Task: estimate the r²SCAN+D4 result for zinc-blende ZnS in F-43m.
Answer: volume 19.4 Å^3/atom
In experiments on it, the volume is 19.78 Å³/atom (diffraction).